DFT results

At the CHGNet 0.3.0 (machine-learned potential) level, TiPdGe (P-62m) (-1% uniaxial deformation along [11-20]) shows a mean atomic volume of 15.9 Å³ per atom. Measurements on unstrained TiPdGe (P-62m) find a volume of 15.52 Å³/atom (293 K, diffraction). At the EAM (force field) level, FeAl (Pm-3m) (+2% uniaxial strain along [001]) shows a mean atomic volume of 13.5 Å³ per atom. Measurements on unstrained FeAl (Pm-3m) find a volume of 12.32 Å³/atom (diffraction). At the optB88-vdW level, InGaN2 (P3m1) (+1% biaxial strain in the (10-10) plane) shows a mean atomic volume of 14.3 Å³ per atom. At the PET-OMAD-S (machine-learned potential) level, Cu$_3$Pt (Pm-3m) shows a mean atomic volume of 12.3 Å³ per atom. According to PET-OMat-S (machine-learned potential), B$_3$NAsSb (P3m1) has a mean atomic volume of 12.9 Å³ per atom. According to DFT-LDA, HfZrNi$_2$Si$_4$ (Pm) has a mean atomic volume of 13.6 Å³ per atom. At the PET-MAD-S 1.6 (machine-learned potential) level, CuSn$_4$ (Ccce) (remark: doubtful: it relaxed to a cell whose proportions differ from the given one's by over 8%) shows a mean atomic volume of 24.9 Å³ per atom. At the r2SCAN+rVV10 level, cubic BAs (F-43m) shows a mean atomic volume of 13.6 Å³ per atom. As measured, BAs (F-43m) has a volume of 13.63 Å³/atom (diffraction). At the MACE-MPA-0 (machine-learned potential) level, Ge$_3$Si (P3m1) ((0001)-plane biaxial strain: -1.2%) shows a mean atomic volume of 22.3 Å³ per atom. According to SevenNet-l3i5+D3(BJ) (machine-learned potential), PbTiBr$_6$ (P312) has a mean atomic volume of 32.6 Å³ per atom. According to PBE+SOC, NaIF2 (R-3m) has a mean atomic volume of 23.8 Å³ per atom. At the SevenNet-0 (machine-learned potential) level, Sr3Zr2TiO9 (Cmmm) shows a mean atomic volume of 14.0 Å³ per atom.